Task: estimate the rMS-RPBEl result for U2Co2Ga in P4/mbm.
Answer: calculated band gap 0.00 eV

Q: What does r²SCAN+rVV10 give for TaPt2SSe5 in P3m1?
A: The lowest optical phonon at the zone centre (negative if imaginary) is 19.58 cm⁻¹.

Task: estimate the PBEsol result for Zr3HfO8 in Pmm2 (remark: without LO-TO splitting).
Answer: highest zone-center phonon frequency 684 cm-1

Task: estimate the WC result for PtAg3 in P6_3/mmc (unrelaxed symmetry: Cmcm) (remark: doubtful: it includes the strain energy of another functional's geometry).
Answer: energy relative to the I4/mmm structure 158.8 meV/atom

Task: estimate the r²SCAN result for Zr5Se6Te4 in P-3m1.
Answer: density of states within about 0.4 eV of the Fermi level 0.232 states/eV per atom

Q: What does PBEsol give for Pb7S3Se3Te in R3m (-1% biaxial strain in the (0001) plane) (remark: doubtful: the gap is so narrow that the bands may be crossed or inverted)?
A: The calculated smallest direct gap is 0.227 eV.

Task: estimate the LDA result for HfPd2O6 in P-31m.
Answer: elastic Debye temperature 517.1 K

Q: What does PET-OMat-S (machine-learned potential) give for MnZn12 in Im-3?
A: The volume is 15.3 Å³/atom.

Q: What does AM05 give for LaCuN3 in R-3m?
A: The volume is 11.6 Å³/atom.

Q: What does r²SCAN give for Ca2PtNiO6 in R-3?
A: The formation energy is -1.78 eV/atom.

Task: estimate the SevenNet-l3i5 (machine-learned potential) result for Mn5Ni in P-62m.
Answer: formation energy -0.05 eV/atom

Task: estimate the PBEsol result for Ta2Mn2FeAl in Cmcm.
Answer: net magnetic moment 0.48 μB/atom

Q: What does AK13 give for B7NAs6 in I-4m2?
A: The hole mass (harmonic mean over directions) is 0.272 m_e.

Task: estimate the r²SCAN result for CoNi3Fe4 in R3m.
Answer: density of states within about 0.2 eV of the Fermi level 0.864 states/eV per atom, spin polarisation near the Fermi level -68.84 % and largest spin moment on one atom 2.914 μB

Task: estimate the r²SCAN result for Heusler FeCo2Ga (pressure: 3 GPa).
Answer: calculated band gap 0.00 eV
In experiments on FeCo2Ga (Fm-3m) at ambient pressure, the band gap is 0 eV (metallic, no gap).

Task: estimate the PET-MAD-S 1.6 (machine-learned potential) result for La2NSF in C2/m.
Answer: lowest optical phonon at the zone centre (negative if imaginary) 69.29 cm⁻¹